Computed values

rVV10 gives Br6HfRu in No. 162 a C44 of 6.57 GPa, a highest zone-center phonon frequency of the computed cell of 234.3 1/cm and a Poisson's ratio νH in the Hill approximation of 0.272.
vdW-DF-cx predicts that F2SeTh in No. 59 has a computed bandgap of 2.06 eV.
r²SCAN+SOC gives IrYZn in No. 63 an average DOS within approximately ±0.2 eV of the Fermi level of 0.450 states/eV per atom.
DFT-PBEsol gives ordered CuAlTe1.5Se0.5 in No. 5 a transverse elastic wave velocity in the polycrystal of 2.241 km s⁻¹ and a Debye temperature from elastic constants of 254.1 K.
B1WC predicts that Cs2AuI in R-3m has a computed bandgap of 3.83 eV.
DFT-r2SCAN gives RbCeS2 in R-3m an average volume per atom of 30.2 A^3/atom. Experimentally, it has a volume of 29.77 Å³/atom (293 K, diffraction).
DFT-r2SCAN gives HLaS2 in No. 11 (uniaxial [100] strain of -3%) a softest optical mode frequency at q = 0 (negative if unstable) of 69.41 1/cm.
PET-OMAD-S (machine-learned potential) gives AlRhRuTi in No. 216 (remark: without LO-TO splitting) a highest phonon wavenumber at q = 0 (without LO–TO splitting) of 320 1/cm.
DFT-r2SCAN gives Al2BN3 in No. 9 ((100) in-plane biaxial strain of -2%) a lattice constant a of 5.053 angstrom, a cell parameter along the b axis of 8.632 angstrom, a c of 4.906 angstrom, a crystallographic density Dx of 3.482 g cm⁻³, an average nearest-neighbor distance ⟨dNN⟩ of 1.672 angstrom and a minimum first-shell coordination distance d_min of N of 1.573 angstrom.
PET-OMAD-S (machine-learned potential) predicts that ordered Ba0.5Ca0.5Te in No. 123 has an average volume per atom of 37.2 A^3/atom.
DFT-PBEsol gives Ge3Pb3Sn4 in No. 160 an average volume per atom of 32.9 A^3/atom.
DFT (LDA) predicts that CdNaP in No. 216 has a heat of formation of -0.31 eV per atom.